First-principles data

MACE-MPA-0 (machine-learned potential) gives B2 O6 Sr1 Tl1 (R-3, rhombohedral) a lowest Γ-point phonon frequency excluding acoustic modes (imaginary reported as negative) of 80.09 cm⁻¹. GGA-PBEsol predicts that Sc7 Te2 V2 (Imm2, orthorhombic) has a volume per atom of 22 Å³/atom. PBEsol+DMFT gives Fe1 Mg1 Pd1 Pt1 (Pmma, orthorhombic) (Pmma order with 75% unlike pairs) a max. long-lived d moment (PM state) of 2.834 Bohr magnetons and a largest unscreened (instantaneous) d-shell local moment of 2.944 Bohr magnetons. mBEEF predicts that Nb2Sn3Se10 (C2/m) (remark: doubtful: the gap is so narrow that the bands may be crossed or inverted) has a calculated minimum vertical band gap of 0.265 eV. DFT-LDA gives Na3SF (Pm-3m) an E$_{form}$ of -2.0 eV per atom. GGA-PBEsol predicts that MoB3 (R-3m) (on the lattice of CrB3) has a density of electronic states g(E) within roughly 0.2 eV on either side of the Fermi level of 0.204 states/eV per atom. DFT-LDA predicts that B1 Cl5 H3 N1 Si1 Sn1 (P2$_{1}$/m, monoclinic) has an E$_{form}$ of -0.9 eV per atom. r²SCAN gives Mg2 Pb2 Se5 Sn1 (I4/mmm, tetragonal) (at 4 GPa) a cell parameter a of 4.112 Å, a lattice parameter c of 28.65 Å, a calculated density of 6.694 g/cm^3, a ⟨d$_{NN}$⟩ of 2.742 Å, a d$_{min}$(Sn–first shell) of 2.812 Å and a distance from tin to the furthest atom in its first coordination sphere of 2.908 Å. GGA-PBEsol gives Pt7Si (Fm-3m) an E$_{form}$ of -0.2 eV per atom. SevenNet-l3i5 (machine-learned potential) gives Ga4 Ni3 Pd1 Pt4 (Cm, monoclinic) an E$_{form}$ of -0.4 eV per atom. HSE predicts that As1 Na2 S2 Sc1 Se2 (P2/m, monoclinic) (on the lattice of Na2ScSbSe2S2) has a calculated VBM–CBM gap of 1.7 eV. r²SCAN gives Ni1 Si1 Sr1 Zn1 (R3m, rhombohedral) a volume per atom of 20 Å³/atom. r²SCAN gives CsBH2F2 (P-4m2) (Pmm2 order with 0% unlike pairs) an E$_{form}$ of -1.9 eV per atom. DD-RSH-CAM predicts that B2 O9 S2 (C2, monoclinic) has a calculated VBM–CBM gap of 12.4 eV. GGA-PBEsol predicts that Au2 Cu1 In2 Ni1 (P3m1, trigonal) has a volume per atom of 16 Å³/atom. M06-SX gives Cl6 Ni1 Sr1 (R-3, rhombohedral) a calculated VBM–CBM gap of 2.3 eV. Experimentally, O2 Si1 (amorphous) has an electron mass of 0.5 m_e (film, tunnelling effective mass, thermally grown thin oxide, Fowler-Nordheim tunnelling). GGA-PBEsol gives O2 Si1 (Ama2, orthorhombic) (at 4 GPa) an electron effective mass of 0.51 m_e. MACE-MPA-0 (machine-learned potential) gives MnAu14Sn (P4/mmm) a bulk elastic modulus of 120 GPa. rVV10 predicts that S6 Sn2 Ta1 (R-3, rhombohedral) (+0.75% shear strain between [11-20] and [0001]) has a density of electronic states g(E) within roughly 0.2 eV on either side of the Fermi level of 0.256 states/eV per atom, a strain energy of 0.038 meV atom⁻¹ and a shear component of the stress tensor of 0.070 GPa. HSE06+D3 predicts that C2 Hg1 N2 O2 (Cmce, orthorhombic) (at 1.5 GPa) has a distance from mercury to the furthest atom in its first coordination sphere of 2.022 Å and a relative volume variation of -8.166 %. HSE predicts that B2 Pt3 Y1 (P6/mmm, hexagonal) (on the lattice of YRu3B2) has a density of electronic states g(E) within roughly 0.2 eV on either side of the Fermi level of 0.532 states/eV per atom. GGA-PBEsol predicts that Al4SiGeS10 (P1) has a m$_{h}$* (harmonic average over directions) of 0.891 m_e. AM05 gives Mn1 P1 Pd1 (P-62m, hexagonal) (spins parallel) a volume per atom of 13 Å³/atom. r2SCAN+D3(BJ) gives Xe (Im-3m, cubic) (at 2 GPa) a volume per atom of 48 Å³/atom. GGA-PBEsol predicts that Al2 Co2 Ga2 Mn1 (Fmm2, orthorhombic) has a density of electronic states g(E) within roughly 0.4 eV on either side of the Fermi level of 0.643 states/eV per atom, a spin polarization ratio near the Fermi energy of -27.41 %, a largest single-site spin moment (m$_{max}$) of 1.716 Bohr magnetons and a total-energy difference E − E(ordered P4mm) of -2.320 meV atom⁻¹. BLYP predicts that Ge3 Pb1 S1 Se3 (Cm, monoclinic) has a m$_{h}$* (harmonic average over directions) of 0.111 m_e. PBEsol+DMFT gives Ni3 Se4 (R-3m, rhombohedral) (on the lattice of Pt3Se4) a max. long-lived d moment (PM state) of 0.110 Bohr magnetons, a largest unscreened (instantaneous) d-shell local moment of 1.089 Bohr magnetons and a quasi-particle mass in units of the bare band mass of 1.289. GGA-PBEsol gives Hf1 Nb1 Sc1 Ti5 (Amm2, orthorhombic) a volume per atom of 18 Å³/atom. PET-OMat-S (machine-learned potential) gives Ag5 Cu1 Sn2 (Pm, monoclinic) (-1.5% uniaxial strain along [001]) (remark: doubtful: this method may have relaxed the cell to another structure than the given one) a strain energy of -0.079 meV atom⁻¹ and a uniaxial normal stress (compression negative) of -0.221 GPa. GGA-PBEsol predicts that Ga2 Ge1 Mn5 (I-4m2, tetragonal) (-2% biaxial strain in the (001) plane) (remark: not the ground state) has a volume per atom of 12 Å³/atom. Measurements on Cu1 F2 (P21/c) find an ordered moment of 0.75 μB (for Cu, at 1.9 K, by neutron diffraction, on a powder). HSE06+D3(BJ) gives Cu1 F2 (Cmce, orthorhombic) (remark: not the ground state) a largest single-site spin moment (m$_{max}$) of 0.829 Bohr magnetons. WC predicts that Co1 Cu1 Sn2 (P-3m1, trigonal) has a density of electronic states g(E) within roughly 0.2 eV on either side of the Fermi level of 0.633 states/eV per atom and a mean Fermi speed of 5.639 10⁵ m/s.